First-principles data

* Li2TaNbSe6 (space group R3): MS2 calculated smallest direct gap 0.998 eV
* alpha-gallium oxide (space group No. 167), -2% equibiaxial strain in (0001): PBEsol (remark: without LO-TO splitting) highest-frequency Γ mode without LO–TO splitting 697 cm-1; vs measured: Ga2O3 (corundum, R-3c): highest zone-centre phonon 686.7 cm⁻¹ (film, Raman scattering)
* ordered InP0.5As0.5 (space group No. 115): GFN1-xTB (tight binding) lowest optical phonon frequency at Γ (imaginary shown as negative) 33.32 cm-1
* zinc-blende mercury telluride: PBE+D3(BJ) (remark: without LO-TO splitting) highest-frequency Γ mode without LO–TO splitting 111 cm-1; vs measured: HgTe (zinc blende, F-43m): highest zone-centre phonon 116 cm⁻¹ (film, 1.5 K, resonant Raman scattering)
* lithium iodide (space group No. 225), 1 GPa: r2SCAN+SOC calculated band gap 4.65 eV; vs measured: LiI (Fm-3m) at ambient pressure: band gap 5.9 eV
* ordered W0.25Mo0.75Se2 (space group No. 25): PBEsol0 (remark: doubtful: the k-points may have missed a band edge, or a crossing of bands) calculated band gap 1.89 eV
* Pd2NiSi6 (space group No. 71): SevenNet-l3i5 (machine-learned potential) (remark: without LO-TO splitting) highest-frequency Γ mode without LO–TO splitting 336 cm-1
* La2FeAlO6 (space group I4/m), +3% biaxial strain in the (110) plane: PBE (remark: doubtful: the cells may be in different spin or electronic states, so their differences needn't come from the stated change) net spin moment 0.50 μB per atom
* Fe2PtPd3Ni2 (space group Amm2), on the lattice of Fe2CoPd3Ni2: PBEsol near-Fermi-level density of states (DOS, window half-width ≈ 0.2 eV) 0.836 states/eV per atom, spin polarization ratio near the Fermi energy -60.69 %, maximum spin magnetic moment on a single atom 3.029 μB
* Sn2SSe (space group Amm2), -2% biaxial strain in the (001) plane: TASK (remark: doubtful) calculated band gap 0.37 eV
* ordered Zn0.25Cd0.75S (space group No. 6), P1 chemical order, 42% hetero-pairs: PBEsol+D3(BJ) (remark: doubtful: it includes the strain energy of another functional's geometry) relative energy E_rel (reference: Cm ordering) -2.857 meV per atom
* InNaO (space group P4/mmm): r²SCAN near-Fermi-level density of states (DOS, window half-width ≈ 0.2 eV) 0.195 states/eV per atom, average Fermi velocity 6.177 10⁵ m/s